DFT results

Formula	Symmetry	Method	Volume [Å³/atom]	observed
AgCu2TaS4	P-42m	r²SCAN+rVV10	22.3	-
L12 ScAl<sub>3</sub>	Pm-3m, No. 221	r²SCAN	17.1	-
K<sub>4</sub>ZnAs<sub>2</sub> (potassium zinc arsenide)	R-3m, No. 166	r²SCAN+rVV10	35.6	volume = 36.67 Å³/atom (293 K, diffraction)
Al	Fm-3m	r²SCAN	15.9	volume = 16.60 Å³/atom (diffraction)
Heusler Pd<sub>2</sub>ZrAl	-	r²SCAN	16.6	-
CuBe2GaTe4	I-42m	HSE06	24.9	-
LiHg<sub>3</sub> intermetallic	P6<sub>3</sub>/mmc, No. 194	r²SCAN	21.5	-